Simulation summary

CdZnS2 in P3m1, +1% biaxial strain in the (0001) plane by DFT-PBEsol (remark: without LO-TO splitting) → ω_max(Γ) 322 1/cm
Al3PSb2 in P3m1, #156, at 4.5 GPa by PET-OMAD-S (machine-learned potential) → V/N 24.3 Å3/atom
ordered AlP0.4As0.6 in C2, #5 by SevenNet-0 (machine-learned potential) → K0 81 GPa
CsLiCdO2 in C2/m, #12 by WC (remark: doubtful: it includes the strain energy of another functional's geometry) → E_form -1.45 eV/atom
LaHgHfBi3 in P21/m, #11 by DFT-r2SCAN → minimum optical phonon frequency ω_min at the Γ point (imaginary modes negative) 25.42 1/cm
Y5InN6 in P2/m, #10, +2.4% biaxial strain in the (010) plane, other dimensions held by DFT-HSE06 → calculated energy band gap 1.61 eV
zinc-blende ZnSe in F-43m, -3% uniaxial strain along [111] by PBEsol+U → V/N 22.2 Å3/atom [observed: unstrained ZnSe (F-43m): volume = 22.76 Å³/atom (diffraction)]
TiV2CN2 in Cm, #8 by SevenNet-l3i5 (machine-learned potential) → G_VRH 139.8 GPa, Young's modulus (Voigt–Reuss–Hill average) 350.6 GPa, ν (Hill average) 0.254, polycrystalline longitudinal sound velocity 8.645 km/s, isotropic aggregate VS 4.963 km/s, elastic Debye temperature θD 781.7 K